Computed values

ZrPd3 [I4/mmm]
functional: PBEsol
atomic volume: 16 Å³ per atom
experimental value: ZrPd3 (P63/mmc): volume 15.74 Å³/atom (diffraction)

tetragonal WIr [No. 123]
functional: OFR2
calculated energy gap: 0.0 eV